SevenNet-l3i5 (machine-learned potential) run on PtCoSi4 in R-3m (remark: without LO-TO splitting) finished: highest zone-center phonon = 380 cm⁻¹
PET-OMat-S (machine-learned potential) run on IrNi3Ge2Si2 in Pm finished: volume = 14 Å³ per atom
MACE-MPA-0 (machine-learned potential) run on CoIr2NiSi4 in Pm finished: lowest optical phonon at the zone centre (negative if imaginary) = 95.25 cm⁻¹
DFT-PBE run on alpha-NaOH in Cmcm, ε_[100] = -1.5%, uniaxial (remark: doubtful) finished: hole mass (harmonic mean over directions) = 2.317 m_e
DFT-PBEsol run on MnCo in P4/mmm finished: density of states within about 0.4 eV of the Fermi level = 1.227 states/eV per atom, largest spin moment on one atom = 1.473 μB
DFT-r2SCAN run on ZrMoIr2Si2 in Pmc21 finished: density of states within about 0.4 eV of the Fermi level = 0.432 states/eV per atom
r²SCAN+D3(BJ) run on WHfS3Te in P3m1 finished: volume = 22 Å³ per atom
DFT-PBE run on monoclinic WO3 in P21/c, at 2 GPa finished: volume = 14 Å³ per atom; vs experimental value: WO3 (P21/c) at ambient pressure: volume = 13.24 Å³/atom (diffraction)
optB88-vdW run on W2IrPt in Pmm2, -1.5% biaxial strain in the (100) plane finished: density of states within about 0.2 eV of the Fermi level = 0.535 states/eV per atom, mean Fermi velocity = 4.970 10⁵ m/s, energy relative to the unstrained cell = 13.78 meV/atom, mean in-plane stress, positive in tension = -9.960 GPa
rev-vdW-DF2 run on Sn4SSeTe2 in Pm finished: volume = 29 Å³ per atom
DFT-PBE run on rock-salt GeS in Fm-3m finished: volume = 20 Å³ per atom; vs experimental value: GeS (Pnma): volume = 20.48 Å³/atom (diffraction)
DFT (LDA) run on MgMn6Sn6 in P6/mmm, spin polarization neglected (remark: doubtful: it includes the strain energy of another functional's geometry) finished: energy relative to the ferromagnetic start = 187.8 meV per Mn atom